{"compound": "Si3GeSn2(100) surface", "space_group": "Imm2", "system": "4.1 Å film, hydrogen-capped", "method": "DFT-PBEsol", "calculated band gap [eV]": 1.4}
{"compound": "Zr4CrN5", "space_group": "Immm", "method": "DFT-HSE06", "calculated band gap [eV]": 0.0}
{"compound": "CdHgCl4", "space_group": "C2/m", "method": "HSEsol", "calculated band gap [eV]": 3.5}
{"compound": "clinopyroxene MgGeO3(001) surface", "system": "10.2 Å film", "observed": "bulk MgGeO3 (Pbca): optical gap 5.68 eV (polycrystal, 295 K, diffuse reflectance)", "method": "DFT-PBEsol", "calculated band gap [eV]": 2.6}
{"compound": "In3GaN4", "space_group": "R3m", "method": "PBE0", "calculated band gap [eV]": 1.4}
{"compound": "Sn2S3Se", "space_group": "C2/m", "system": "atomically thin sheet, 1 layer", "method": "PBE+D3(BJ)", "calculated band gap [eV]": 1.1}
{"compound": "Pd2Pt4Ge3(010) surface", "space_group": "Amm2", "system": "17.4 Å film", "method": "DFT-PBE", "calculated band gap [eV]": 0.0}
{"compound": "Ta2O5", "space_group": "Cmmm", "observed": "Ta2O5 (phase not stated): band gap 4.2 eV (300 K)", "method": "HSE06@PBE", "calculated band gap [eV]": 4.0}
{"compound": "Al2AsBi", "space_group": "P3m1", "system": "(11-20) surface, 6.4 Å film", "method": "B3LYP", "calculated band gap [eV]": 1.3}
{"compound": "corundum-type In2O3", "space_group": "R-3c", "system": "(10-11) surface, 4.6 Å film", "observed": "bulk In2O3 (corundum type, R-3c): band gap 3.0 eV (approximate)", "method": "HSE06@PBE", "calculated band gap [eV]": 2.4}
{"compound": "MnFeSSe", "space_group": "Pmm2", "method": "DFT (LDA)", "remark": "doubtful", "calculated band gap [eV]": 0.0}
{"compound": "SnSe2(110) surface", "space_group": "I-42d", "system": "17.8 Å film", "observed": "SnSe2 (P-3m1): band gap 1.0 eV (n-type)", "method": "HSE06@PBE", "calculated band gap [eV]": 2.0}
{"compound": "SiGe3", "space_group": "Imm2", "system": "(010) surface, 6.5 Å film, hydrogen-capped", "method": "DFT-HSE06", "calculated band gap [eV]": 1.6}
{"compound": "hexagonal GdCl3(0001) surface", "system": "8.1 Å film", "method": "DFT-HSE06", "calculated band gap [eV]": 6.3}
{"compound": "HfVO4", "space_group": "F222", "method": "TPSS", "calculated band gap [eV]": 0.0}
{"compound": "2H-SiC", "space_group": "P63mc", "observed": "band gap 3.2 eV (2H)", "method": "HSE06@PBE", "calculated band gap [eV]": 3.2}
{"compound": "InGa4AlN6", "space_group": "Cm", "system": "(010) surface, 4.9 Å film", "method": "r2SCAN+D3(BJ)-ATM", "calculated band gap [eV]": 1.6}
{"compound": "In2AlSb3(11-20) surface", "space_group": "P3m1", "system": "6.7 Å film", "method": "DFT (LDA)", "remark": "doubtful: the gap is so narrow that the bands may be crossed or inverted", "calculated band gap [eV]": 0.1}
{"compound": "GaAl2As2Sb", "space_group": "Cm", "method": "DFT-HSE06", "calculated band gap [eV]": 1.5}
{"compound": "HfTiO4(110) surface", "space_group": "Pmc21", "system": "3.6 Å film", "observed": "HfTiO4 (orthorhombic, Pbcn): optical gap 3.42 eV (film, annealed, indirect allowed transition, XPS Hf:Ti 0.38:0.62, optical absorption)", "method": "DFT-PBE", "calculated band gap [eV]": 3.7}
{"compound": "Ga2AlAs3", "space_group": "Imm2", "method": "PBE+D3", "calculated band gap [eV]": 0.6}
{"compound": "In4GaAs2Sb3", "space_group": "R3m", "system": "(11-20) surface, 9.0 Å film", "method": "LAK", "calculated band gap [eV]": 1.0}
{"compound": "NbSTe", "space_group": "R3m", "method": "rSCAN", "calculated band gap [eV]": 0.0}
{"compound": "TiSiN2O(010) surface", "space_group": "Cc", "system": "8.7 Å film", "method": "DFT (LDA)", "calculated band gap [eV]": 1.7}